α-TiCl3 was studied in r2SCAN+rVV10, where its volume equals 23 Å³ per atom. In the lab, TiCl3 (R-3) shows a volume of 24.04 Å³/atom (diffraction).
Within r²SCAN, ScRu2C2 (P-3m1) is found to have a volume of 12 Å³ per atom.
Within r2SCANh, Hg2Si2O5 (C2) is found to have a volume of 17 Å³ per atom.
BiPtI (P4_2/mmc) was studied in r2SCAN+rVV10, where its volume equals 31 Å³ per atom.
In2SbPo2 (P-3m1) was studied in r2SCAN+rVV10, where its volume equals 37 Å³ per atom.
SrMnO2 (P2_1/c) was studied in r2SCAN+U, where its volume equals 16 Å³ per atom.
Within r2SCAN+U+rVV10, NaMnF4 (C2/m) is found to have a volume of 13 Å³ per atom. In the lab, NaMnF4 (P21/c) shows a volume of 12.78 Å³/atom (diffraction).
Within r2SCAN+U, FeSc2O4 (I4_1/amd) is found to have a volume of 12 Å³ per atom.
vacancy-ordered double perovskite K2PdCl6 was studied in r²SCAN, where its volume equals 26 Å³ per atom. Experiment gives it a volume of 24.86 Å³/atom (diffraction).
ThRe3C2 (P6/mmm) was studied in r²SCAN, where its volume equals 14 Å³ per atom.
ZnMn2O4 (I4_1/a) was studied in r2SCAN+U, where its volume equals 11 Å³ per atom. When ZnMn2O4 (I41/amd) is measured, the volume is 10.80 Å³/atom (diffraction).
CsK2Au3Bi2 (C2/m) was studied in r2SCAN+rVV10, where its volume equals 34 Å³ per atom.
HfTe3 (P21/m) was studied in r2SCAN+rVV10, where its volume equals 29 Å³ per atom.
Sc2Pt2Pb (P4/mbm) was studied in r²SCAN, where its volume equals 20 Å³ per atom.
Within r2SCAN+rVV10, K2ThCl6 (I4/m) is found to have a volume of 31 Å³ per atom.
Within r²SCAN, TlAgF4 (I4_1/amd) is found to have a volume of 14 Å³ per atom.
Within r2SCAN+U, CsBaCrF6 (F-43m) is found to have a volume of 17 Å³ per atom.
Cs2CoAl2O5 (R-3m) was studied in r2SCAN+U, where its volume equals 23 Å³ per atom.
Within r²SCAN, NaPtSb (P2_13) is found to have a volume of 26 Å³ per atom.
Ni3Be4 (R-3) was studied in PBEsol, where its volume equals 9 Å³ per atom.
Within r²SCAN, Nb4Rh3B3 (Pm-3m) is found to have a volume of 14 Å³ per atom.
AgI2(AsF6) (P2/m) was studied in PBEsol, where its volume equals 21 Å³ per atom.
Ca2IrN2 (I4/mmm) was studied in r²SCAN, where its volume equals 16 Å³ per atom.
Within r²SCAN, Rb3CuZrS4 (Cm) is found to have a volume of 32 Å³ per atom.
Within r2SCAN+U, NiCoAl2O6 (R3) is found to have a volume of 9 Å³ per atom.
Ta2AsTe2 (R-3m) was studied in r2SCAN+rVV10, where its volume equals 23 Å³ per atom.
Within PBE, FeSi-type OsSi is found to have a volume of 14 Å³ per atom. In experiments on it, the volume is 13.22 Å³/atom (diffraction).
Mn2FePd6Zn (I-4m2) was studied in r²SCAN, where its volume equals 14 Å³ per atom.
ZrTe3I2O18 (P-3) was studied in r²SCAN, where its volume equals 12 Å³ per atom.
Within r²SCAN, V4IrPtB4 (Pmmm) (spin polarization neglected) is found to have a volume of 10 Å³ per atom.
Within r²SCAN, LiScPdSi2 (I-4m2) (no spin) is found to have a volume of 15 Å³ per atom.
Within r²SCAN, Ti2HgC (P63/mmc) is found to have a volume of 15 Å³ per atom.